Simulation summary

Formula & Space group & Case & Method & Remark & Result & measured \\
\hline
orthorhombic BaMgS₂(100) surface & Pmmn & 12.5 Å film & PBEsol & - & calculated band gap 2.65 eV & - \\
cubic Fr₂NaTlCl₆ & Fm3̄m & Hg_Na center, 1 in 4 & PBEsol & - & substitutional energy 2.67 eV & - \\
monoclinic TaW₂MoSe₈ & Cm & - & r²SCAN+D3(BJ) & - & electronic density of states near the Fermi level (within about 0.4 eV) 0.253 states/eV per atom & - \\
Ni5GeAs2 & Immm & - & HSE06 & doubtful: it includes the strain energy of another functional's geometry & E_form -0.27 eV per atom & - \\
tetragonal Fe₂Pt₃Ni(101) surface & P4/mmm & 10.4 Å film & HISS & - & E_vac − E_F 4.51 eV & - \\
monoclinic FeTa₂S₆ & C2/m & 2D slab, 2 layers & rVV10 & - & cleaving energy 0.45 J/m2 & - \\
hexagonal TaPd₃(101̄1) surface & P6₃/mmc & 13.2 Å film & HSE03 & doubtful: it includes the strain energy of another functional's geometry & surface energy 2.06 J/m2 & - \\
CoB & Pnma & (110) surface, 7.8 Å film & PBEsol & - & E_vac − E_F 5.24 eV & - \\
UNi4Pt & R3m & - & PBEsol & - & alloy formation enthalpy from the F4̄3m parent compounds UPt₅ and UNi₅ -0.480 meV per atom & - \\
Co2Ge & P4/nmm & neutral Co-on-Ge antisite, 24-atom cell & PBEsol & - & electronic density of states near the Fermi level (within about 0.4 eV) 1.103 states/eV per atom; degree of spin polarisation around E_F -53.42 %; total spin moment m_s of the cell 18.01 μ_B; largest local spin magnetic moment μ_spin 1.748 μ_B & - \\
tetragonal Zr₃Au(110) surface & P4/mmm & 4.5 Å film & EAM (force field) & - & surface energy 1.30 J/m2 & - \\
Li2TiTeO6 & R3 & Pb substituting for Li (3-fold site), 1 in 8 & PBEsol & - & calculated max. energy gap near E_F 0.916 eV; calculated energy separation between the highest filled and lowest empty states 0.000 eV & undoped Li2TiTeO6 (Pnn2): band gap = 3.67 eV \\